DFT results

Q: What does LDA give for B2NP in R3m (-2.4% biaxial strain in the (0001) plane)?
A: The lowest optical phonon at the zone centre (negative if imaginary) is 294.9 cm⁻¹.

Q: What does r²SCAN give for RuSi2 in Fm-3m?
A: The volume is 14.9 Å³ per atom.

Q: What does SevenNet-l3i5 (machine-learned potential) give for InVC$_{2}$ in P3m1 (P3m1 order with 50% unlike pairs) (remark: doubtful: a label or description may not fit the structure that was computed)?
A: The formation energy is 0.70 eV per atom.

Task: estimate the LDA result for zirconium diselenide in P-3m1 (-1% uniaxial strain along [1-100]).
Answer: lowest optical phonon at the zone centre (negative if imaginary) 105.9 cm⁻¹

Task: estimate the GGA-PBEsol result for FeSi-type ruthenium monosilicide.
Answer: calculated band gap 0.21 eV
Experimentally, RuSi (P213) has a band gap of 0.31 eV (activated resistivity).

Q: What does SevenNet-l3i5 (machine-learned potential) give for CdGeH3F3 in Pmmm?
A: The volume is 16.1 Å³ per atom.

Task: estimate the HSE result for a 2D slab of hafnium triselenide.
Answer: calculated smallest direct gap 1.377 eV

Task: estimate the PET-OMAD-S (machine-learned potential) result for ordered W$_{0.75}$Mo$_{0.25}$O$_{3}$ in R-3 (+2% biaxial strain in the (11-20) plane, other dimensions held).
Answer: energy relative to the unstrained cell 2.638 meV/atom and mean in-plane stress, positive in tension 1.905 GPa

Q: What does GFN1-xTB (tight binding) give for ordered Si$_{0.5}$Ge$_{0.5}$ in P3m1 (+1.6% biaxial strain in the (0001) plane, other dimensions held)?
A: The lowest optical phonon at the zone centre (negative if imaginary) is 49.26 cm⁻¹.

Q: What does LAK give for Zn2SeTe in Pm (Pm order with 56% unlike pairs) (remark: doubtful: it includes the strain energy of another functional's geometry)?
A: The formation energy is -0.71 eV per atom.

Task: estimate the rSCAN result for Pt2Pd2GeSi3 in Pm.
Answer: density of states within about 0.2 eV of the Fermi level 0.227 states/eV per atom

Q: What does GFN1-xTB (tight binding) give for ZrW3S8 in Pmm2 (remark: doubtful: it relaxed to a cell whose proportions differ from the given one's by over 8%)?
A: The lowest optical phonon at the zone centre (negative if imaginary) is 22.72 cm⁻¹.

Task: estimate the SevenNet-0+D3(BJ) (machine-learned potential) result for Sc$_{2}$GeSiO$_{7}$ in C2/m (C2/m order with 100% unlike pairs).
Answer: formation energy -2.95 eV per atom

Task: estimate the r²SCAN result for Pd$_{3}$Cu in Pmmm.
Answer: calculated band gap 0.00 eV

Q: What does WC give for Mo3Al in Immm?
A: The volume is 15.2 Å³ per atom.

Task: estimate the r²SCAN result for FeZn$_{5}$O$_{6}$ in Cm.
Answer: volume 11.9 Å³ per atom

Q: What does GGA-PBEsol give for HfTaC2 in R-3m (on the lattice of TiTaC2)?
A: The density of states at the Fermi level is 0.258 states/eV per atom and the mean Fermi velocity is 8.441 10⁵ m/s.

Q: What does RPBE give for ordered Cs$_{0.5}$Rb$_{0.5}$Cl in P4/mmm (+2% biaxial strain in the (001) plane)?
A: The mean electron effective mass is 0.38 electron masses.

Task: estimate the GGA-PBEsol result for AgGaSeTe in Fmmm.
Answer: volume 23.0 Å³ per atom

Task: estimate the GGA-PBE result for HfSnSe$_{4}$ in P4/mmm (at 1 GPa).
Answer: density of states within about 0.2 eV of the Fermi level 0.586 states/eV per atom

Task: estimate the GGA-PBEsol result for ordered Sn$_{0.5}$Si$_{0.5}$O$_{2}$ in Pc (+2% biaxial strain in the (001) plane).
Answer: mean electron effective mass 0.62 electron masses

Task: estimate the GGA-PBE result for NaH6TeO6F in R3 (-0.8% uniaxial strain along [0001]).
Answer: calculated band gap 3.60 eV

Task: estimate the GGA-PBEsol result for Mg$_{2}$GeSiO$_{6}$ in Cc.
Answer: hole mass (harmonic mean over directions) 2.323 m_e

Task: estimate the GGA-PBEsol result for CoPd$_{3}$Cu$_{2}$Sn$_{6}$ in P-3m1 (-3% uniaxial strain along [0001], other dimensions held) (remark: doubtful: the average over energy may be far from the value at the Fermi level itself, and can even change the other way).
Answer: density of states within about 0.4 eV of the Fermi level 0.482 states/eV per atom